crystal	symmetry	case	theory	calculated VBM–CBM gap [eV]	experiment
SbFeNi2O6	R3, rhombohedral	+2% biaxial strain in the (0001) plane, other dimensions held	PBE	0.00	-
Bi3SbSe6	-	two-dimensional structure, +2% uniaxial strain in its plane, at right angles to a shortest lattice vector, other dimensions held	PBE0@PBE	1.67	-
Al2InGaTeSe3	-	sheet, -2% biaxial strain in its plane	PBE0@PBE	2.99	-
InAl3P4	P3m1, trigonal	+3% biaxial strain in the (11-20) plane	PBE	1.18	-
BiSbO4	P-4m2	-	LDA	0.00	-
MgCdGe2O4	P4mm	-	PBEsol	0.33	-
Cu3PS4	Pc, monoclinic	-	rSCAN	0.00	-
CoFe	Cmmm	-3% biaxial strain in the (001) plane	PBE	0.00	unstrained CoFe (phase not stated): band gap = 0 eV (metallic, no gap)
cubic perovskite PbSnO3	-	at 3 GPa	HSE06@PBE	3.27	PbSnO3 (Fd-3m) at ambient pressure: band gap = 2.8 eV (powder, UV-vis diffuse reflectance)
GeSi2N4	Pm, monoclinic	-	GFN1-xTB (tight binding)	3.73	-
Pb4SnS3Te2	I4mm, tetragonal	-	r²SCAN	0.16	-
BN	Fmm2, orthorhombic	-	HSE06@PBE	4.61	BN (hexagonal, P63/mmc): band gap = 6.0 eV (direct)